| compound | space group | case | theory | cell volume per atom [Å³/atom] | experimental value |
|---|---|---|---|---|---|
| zinc blende boron monophosphide | F-43m, #216 | - | r2SCAN+rVV10 | 11.6 | volume = 11.77 Å³/atom (diffraction) |
| LuSiGeNbO<sub>8</sub> | I-4m2, #119 | at 8 GPa | rVV10 | 11.2 | - |